Calculations on neutral H_i in SrLa2Ag2Al7 (C2/m) (36-atom cell) with DFT (r2SCAN) yield an electronic density of states near the Fermi level (within about 0.4 eV) of 0.385 states/eV per atom.

Calculations on SrAuZn2Ge (Fmm2) with hybrid DFT (HSE06) yield a calculated band gap of 0.00 eV.

Calculations on ordered CdS0.6Se0.4 (Immm) with hybrid DFT (HSE06) yield a calculated band gap of 0.65 eV.

Calculations on the (010) surface of Mg2Zn3Al2 (C2/m) (10.2 Å film) with DFT (PBEsol) yield an electronic density of states near the Fermi level (within about 0.2 eV) of 0.427 states/eV per atom.

With DFT (PBEsol), we obtain for a (11-20) surface slab of FePt2Au (about 8 Å thick, with Cu for the outermost Au) a work function Φ of 4.93 eV.

With GW (G0W0@r2SCAN), we obtain for TaNbO5 (C2) a calculated widest band gap in the vicinity of the Fermi level of 4.221 eV and a calculated energy separation between the highest filled and lowest empty states of 4.221 eV.

Calculations on the (110) face of Fe2AlSi (P4/mmm) (3.9 Å film) with MACE-MPA-0 (machine-learned potential) yield a surface energy γ of 1.74 J/m^2.

Calculations on an atomically thin sheet of ordered WS1.5Te0.5 (P2/m) (3 layers) with HSE06+D3 yield a calculated band gap of 1.42 eV.

With DFT (PBEsol), we obtain for Ca2Ni2Ga3 (C2/m) an enthalpy of formation of -0.50 eV atom⁻¹.

Calculations on neutral Se_Te in a sheet of Hf3S2SeTe3 (36-atom cell) with TASK yield an ionisation energy of 5.06 eV.

With BEEF-vdW, we obtain for ZrMnGa5 (P4/mmm) an electronic density of states near the Fermi level (within about 0.4 eV) of 0.501 states/eV per atom, a degree of spin polarisation around E_F of -26.32 % and a max. atomic spin moment m_s of 2.011 μB.

Calculations on neutral F_i in ordered In0.8Ga0.2N (R3m) (30-atom cell) with HSE12 yield a calculated widest band gap in the vicinity of the Fermi level of 1.208 eV, a calculated energy separation between the highest filled and lowest empty states of 1.208 eV, a net magnetic moment of the simulation cell (spin only) of 1 μB and a max. atomic spin moment m_s of 0.737 μB. In experiments on In0.8Ga0.2N (alloy, P63mc), the band gap is 0.98 eV (film, 10 K, photoluminescence).

Calculations on the (100) surface of arsenopyrite-type RhP2 (P21/c) (10.6 Å film) with rSCAN yield an ionisation energy of 5.45 eV.

Calculations on RbKNaReO4 (I-4) with SCAN+rVV10 (remark: doubtful) yield a hole conductivity effective mass (directional harmonic mean) of 6.968 m0.

With DFT (PBEsol), we obtain for Au substituting for Fe in FeCo2Ga (Fm-3m) (1 in 8) (remark: doubtful) a net magnetic moment of the simulation cell (spin only) of 37.34 μB.

Calculations on Zn substituting for Ge (next to 1 Ge, 4 Hf and 4 Ta) in Hf2Ta3Ge4 (P21/c) (1 in 16) with DFT (r2SCAN) yield a substitution energy of 0.23 eV.

Calculations on the (010) face of ordered Cd0.2Hg0.2Zn0.6Te (Cm) (8.8 Å film) with DFT (PBEsol) yield an electron affinity of 3.73 eV.

With DFT (r2SCAN), we obtain for the (10-10) face of CrRu2 (P63/mmc) (7.1 Å film) (remark: doubtful) an electronic density of states near the Fermi level (within about 0.2 eV) of 1.033 states/eV per atom, a degree of spin polarisation around E_F of 6.20 % and a max. atomic spin moment m_s of 3.088 μB.

With SevenNet-l3i5 (machine-learned potential), we obtain for BaAgAlSn2 (C2) an average volume per atom of 27.6 Å³ per atom.

Calculations on Te_Bi in IrAgBi2O8 (P2/m) (1 in 4) with r2SCAN+rVV10 yield a substitution energy of -0.35 eV.

With hybrid DFT (HSE06), we obtain for Rb2PdI2Br4 (I4/mmm) a calculated widest band gap in the vicinity of the Fermi level of 1.299 eV and a calculated energy separation between the highest filled and lowest empty states of 1.299 eV.

Calculations on the (110) face of Fe5Co3PdNi (P4mm) (3.8 Å film) with DFT (PBEsol) yield an electronic density of states near the Fermi level (within about 0.2 eV) of 0.794 states/eV per atom, a degree of spin polarisation around E_F of -59.86 % and a max. atomic spin moment m_s of 2.946 μB.

With hybrid DFT (HSE06), we obtain for the (110) face of Hf2FeCu (P4/mmm) (4.4 Å film) a net spin moment of 0.09 μ_B/atom.

With DFT (PBEsol), we obtain for a (010) film of CrIrNi (about 8 Å thick (on the ordered crystal's own axes)) an electronic density of states near the Fermi level (within about 0.2 eV) of 1.006 states/eV per atom.

Calculations on neutral Vac_Sn (site 2 of 2) in Y8Sn5Bi (I-4) (28-atom cell, from the pure elements) with DFT (LDA) (remark: doubtful: it includes the strain energy of another functional's geometry) yield a defect formation enthalpy ΔH_f of 3.62 eV.

Calculations on FeAl (Imma) with DFT (r2SCAN) yield a net spin moment of 1.09 μ_B/atom.

Calculations on a neutral Sr vacancy in SrCuCrS3 (P21/m) (24-atom cell, from the pure elements) with DFT (r2SCAN) yield a defect formation enthalpy ΔH_f of 5.03 eV.

With DFT (PBEsol), we obtain for neutral Ag_Al (next to 3 Ir) in IrAg2CuAl4 (P3m1) (32-atom cell) an electronic density of states near the Fermi level (within about 0.4 eV) of 0.264 states/eV per atom.

With DFT (PBEsol), we obtain for the (110) surface of ScAg8Zn2 (C2/m) (7.9 Å film) a work function Φ of 4.41 eV.

Calculations on a neutral O interstitial in Co7NiB8 (Pm) (32-atom cell) with hybrid DFT (HSE06) (remark: doubtful: the average over energy may be far from the value at the Fermi level itself, and can even change the other way) yield an electronic density of states near the Fermi level (within about 0.4 eV) of 0.180 states/eV per atom.

Calculations on Pd_Al in double perovskite strontium aluminum tantalate (Fm-3m) (1 in 4) with DFT (PBEsol) (remark: doubtful: it includes the strain energy of another functional's geometry) yield a substitution energy of 8.02 eV.

Calculations on Ni_N in CN (Pnnm) (1 in 24) with hybrid DFT (HSE06) yield a substitution energy of 3.97 eV.